First-principles data

GFN1-xTB (tight binding) gives WMoS2Se2 (P-6m2) (remark: doubtful: it relaxed to a cell whose proportions differ from the given one's by over 8%) a computed energy band gap of 0.53 eV. Experimentally, WMoS2Se2 (alloy, P63/mmc) has an optical gap of 1.74 eV (nanostructure, UV-Vis absorbance).

DFT-PBEsol predicts that PbWS4 (I4_1/a) has a bulk modulus B_0 of 41 GPa.